With vdW-DF3-opt1, we obtain for LiBi4Nb3O14 (C2/c) (sheared by +1.5% between the [001] and [010] axes) a computed Eg of 2.92 eV. Experiment gives unstrained LiBi4Nb3O14 (C2/c) a band gap of 3.0 eV. Calculations on RbKCdO2 (I4mm) (+1.5% equibiaxial strain in (001)) with PBEsol+D3(BJ) yield a CBM effective mass of 0.67 m0. With HSE06, we obtain for NpPd2Si2 (I4/mmm) (+3.6% equibiaxial strain in (110)) (remark: not the ground state) a density of electronic states g(E) within roughly 0.2 eV on either side of the Fermi level of 0.463 states/eV per atom, a spin polarization near the Fermi level of 10.61 %, a strain energy of 23.41 meV per atom and an average in-plane stress (tensile positive) of 6.106 GPa. Calculations on CoPd5Si3 (I-4m2) with HISS yield a density of electronic states g(E) within roughly 0.2 eV on either side of the Fermi level of 0.191 states/eV per atom. With SevenNet-0 (machine-learned potential), we obtain for Ba2HfOS3 (Immm) (+1% equibiaxial strain in (001)) a cell volume per atom of 24.8 A^3/atom. Calculations on AlCrRh4Ga2 (P4/mmm) with HISS yield a density of electronic states g(E) within roughly 0.4 eV on either side of the Fermi level of 0.310 states/eV per atom, a spin polarization near the Fermi level of 2.85 % and a highest spin moment of any atom of 3.569 μB. With HSE06, we obtain for Ni3Sn (P6_3/mmc) (uniaxial strain ε = +2% along [0001]) a computed Eg of 0.00 eV. Measurements on unstrained Ni3Sn (P63/mmc) find a band gap of 0 eV (metallic, no gap). Calculations on CsHgGaF6 (P312) with LDA (remark: doubtful) yield a hole effective mass (harmonic mean over directions) of 8.125 m0. Calculations on GaIn5As3Sb3 (Pmm2) (uniaxial strain ε = +1.2% along [100]) with r2SCAN yield an a-axis length of 4.478 angstrom, a lattice parameter b of 13.31 angstrom, a c-axis lattice parameter of 6.225 angstrom, a density ρ of 5.522 g/cm³, an average nearest-neighbor distance of 2.654 angstrom and a minimum first-shell distance around Sb of 2.646 angstrom. Calculations on V2FeIr3 (Cmmm) with PBEsol yield an E_f of -0.44 eV per atom. With PBEsol, we obtain for LiCdPS4 (I-4) a hole effective mass (harmonic mean over directions) of 0.955 m0. With r2SCAN, we obtain for Ag4Cu3Al (I4/mmm) (fixed Pt4Cu3Al cell) a density of electronic states g(E) within roughly 0.2 eV on either side of the Fermi level of 0.287 states/eV per atom.